Simulation summary

crystal; space group; case; measured; theory; remark; calculated minimum direct energy gap [eV]
Ge3SSeTe; Cm; (0 1 0)-oriented surface, 4.0 Å thick film; -; RPBE; -; 1.225
ordered Ge0.5Si0.5P; Cm; 2D sheet, 2-layer; -; PBE0@PBE; -; 2.252
CsCl-type potassium chloride; -; (1 1 0)-oriented surface, 8.1 Å thick film; bulk KCl (Fm-3m): band gap 8.5 eV; DFT-PBE; -; 4.132
HfOS (hafnium oxysulfide); P213; -; -; PBE0@PBE; -; 5.571
HgZn3S4; P3m1; -; -; GLLB-SC; -; 1.968
ordered ZnS0.5Se0.5; R3m; (11-20)-oriented surface, 3.9 Å thick film; -; DFT (LDA); -; 2.674
CdI2-type hafnium disulfide; -; 2D sheet, 1-layer; -; LDA (VWN); -; 1.881
alpha-cristobalite-like carbon dioxide; P41212; (0 0 1)-oriented surface, 9.9 Å thick film; -; DFT-HSE06; -; 7.814
ordered Sn0.5Ge0.5Se0.5Te0.5; P4mm; (1 1 0)-oriented surface, 5.9 Å thick film; -; HSE06@PBE; doubtful: the step to a band edge, which was taken from another method's bands, may not hold here; 1.305
InBr3 (indium(III) bromide); C2/m; -; -; HSE06@PBE; -; 3.695
ordered Sn0.5Si0.5O2; P21/c; (0 1 0)-oriented surface, 9.1 Å thick film; -; DFT-HSE06; -; 3.761
thortveitite-type Mg2As2O7; C2/m; (110) surface, 15.5 Å film; -; DFT-PBE; -; 3.100
ZnCl2 (zinc chloride); R-3m; 2D sheet, 1-layer; -; DFT (LDA); -; 4.319
ordered PbSn2Se1.5Te1.5; P2/m; (1 1 0)-oriented surface, 3.8 Å thick film; -; DFT-PBEsol; -; 0.261
Hf2PS2Cl; Pm; sheet, 2 layers; -; HSE06@PBE; -; 1.088
PbS (lead sulfide); -; (001) slab, approx. thickness 12 Å, Cd instead of the outermost Pb; -; rVV10; -; 1.261